{"formula": "Cs2CdClI3", "sg": "Immm, No. 71", "xc": "DFT-PBEsol", "computed band-gap energy [eV]": 1.90}
{"formula": "KNaZn3O4", "sg": "Cm, No. 8", "xc": "hybrid DFT (HSE06)", "computed band-gap energy [eV]": 2.83}
{"formula": "Cd4ZnS5", "sg": "I-4m2, No. 119", "xc": "hybrid DFT (HSE06)", "computed band-gap energy [eV]": 2.26}
{"formula": "CaPdGa", "sg": "P21/c", "case": "+1% biaxial strain in the (100) plane", "xc": "hybrid DFT (HSE06)", "computed band-gap energy [eV]": 0.00}
{"formula": "MnFe2Al4", "sg": "R-3m, No. 166", "case": "P = 10 GPa", "xc": "DFT-PBEsol", "remark": "doubtful", "computed band-gap energy [eV]": 0.00}
{"formula": "Fe2ZnAl", "sg": "I4/mmm", "case": "spins alternating (110) planes", "xc": "hybrid DFT (HSE06)", "computed band-gap energy [eV]": 0.00}
{"formula": "γ-GeSe", "sg": "P63mc", "xc": "DFT (LDA)", "computed band-gap energy [eV]": 0.00, "experiment": "GeSe (P63mc): optical gap = 0.5 eV (nanostructure, doped, 295 K, synchrotron FTIR absorbance)"}
{"formula": "V3PbC", "sg": "Cmcm, No. 63", "xc": "DFT-PBEsol", "computed band-gap energy [eV]": 0.00}
{"formula": "TiW2Mn", "sg": "P4/nmm, No. 129", "case": "+2.4% (001) biaxial strain, out-of-plane dimension fixed", "xc": "DFT (r2SCAN)", "computed band-gap energy [eV]": 0.00}
{"formula": "CaIrAl4Si2", "sg": "P4/mmm, No. 123", "xc": "hybrid DFT (HSE06)", "computed band-gap energy [eV]": 0.00}
{"formula": "LaAgF4", "sg": "P4/mmm, No. 123", "xc": "PBEsol+U+D3(BJ)", "computed band-gap energy [eV]": 2.67}
{"formula": "MgFePd6", "sg": "Cmmm", "xc": "vdW-DF2", "computed band-gap energy [eV]": 0.00}
{"formula": "K2TeBrCl5", "sg": "I4mm", "case": "-1.2% uniaxial strain along [100]", "xc": "DFT (LDA)", "computed band-gap energy [eV]": 2.16}
{"formula": "Mg3Cu4Ga", "sg": "I4/mmm, No. 139", "xc": "DFT (r2SCAN)", "computed band-gap energy [eV]": 0.00}
{"formula": "AgF", "case": "sheet, +2% biaxial strain in its plane", "xc": "DFT (r2SCAN)", "computed band-gap energy [eV]": 0.48}
{"formula": "Au4Ge", "sg": "I-42m, No. 121", "case": "lattice fixed to that of Au4Si", "xc": "DFT (r2SCAN)", "computed band-gap energy [eV]": 0.00}
{"formula": "In4Ge4Te3S", "sg": "Pm, No. 6", "xc": "rev-vdW-DF2", "computed band-gap energy [eV]": 0.00}
{"formula": "BaLaS2H", "sg": "P4/nmm, No. 129", "xc": "hybrid DFT (HSE06)", "computed band-gap energy [eV]": 0.86}
{"formula": "AuInSe2", "sg": "R-3m, No. 166", "xc": "DFT-PBEsol", "computed band-gap energy [eV]": 0.00}
{"formula": "CeSn", "sg": "I4_1/amd, No. 141", "xc": "PBEsol+SOC", "computed band-gap energy [eV]": 0.00}
{"formula": "URh2Si2", "sg": "Fmmm, No. 69", "case": "(110)-plane biaxial strain: +0.75%", "xc": "hybrid DFT (HSE06)", "computed band-gap energy [eV]": 0.00}
{"formula": "Ca4TeSF4", "sg": "Cmmm, No. 65", "case": "under uniaxial strain of -1.2% in the [010] direction", "xc": "B3PW91", "computed band-gap energy [eV]": 3.74}
{"formula": "AuAsO4", "sg": "C2/c, No. 15", "xc": "r2SCANh", "computed band-gap energy [eV]": 3.30}
{"formula": "Co4Ru5", "sg": "I4/mmm, No. 139", "xc": "DFT-PBEsol", "computed band-gap energy [eV]": 0.00}